Computed values

DFT-r2SCAN predicts that LiCdBi (F-43m) has a formation enthalpy of -0.35 eV atom⁻¹.
DFT-r2SCAN gives hexagonal BeZrGe (P63/mmc, hexagonal) a formation enthalpy of -0.71 eV atom⁻¹.
DFT-r2SCAN predicts that TlRa2AgTe4 (I-42m) has a formation enthalpy of -1.03 eV atom⁻¹.
DFT-r2SCAN predicts that VWO5(OH) (P1) has a formation enthalpy of -2.12 eV atom⁻¹.
Experimentally, GaAsO4 (P3121) has a formation enthalpy of -240.6 kcal/mol (298 K). DFT-HSE06 gives tetragonal GaAsO4 (I41md, tetragonal) a formation enthalpy of -1.47 eV atom⁻¹.
r2SCAN+rVV10 predicts that monoclinic TlI3 (C2/m, monoclinic) has a formation enthalpy of -0.34 eV atom⁻¹.
As measured, AlLiO2 (P41212) has a formation enthalpy of -1190 kJ/mol, or -3.08 eV/atom (298 K, Kubaschewski's thermochemical tables). DFT-r2SCAN predicts that tetragonal AlLiO2 (P4/nmm, tetragonal) has a formation enthalpy of -2.83 eV atom⁻¹.
r2SCAN+D4 gives orthorhombic Te2I (Pbam, orthorhombic) a formation enthalpy of 0.10 eV atom⁻¹.
r2SCAN+rVV10 gives AgScS2 (P63mc) a formation enthalpy of -1.43 eV atom⁻¹.
DFT-r2SCAN gives cubic Ac3Ra (Pm-3m, cubic) a formation enthalpy of 0.13 eV atom⁻¹.
DFT-r2SCAN predicts that tetragonal SrS2 (P4/mbm, tetragonal) has a formation enthalpy of -1.58 eV atom⁻¹.
DFT-r2SCAN gives hexagonal CuCaSi (P-6m2, hexagonal) a formation enthalpy of -0.42 eV atom⁻¹.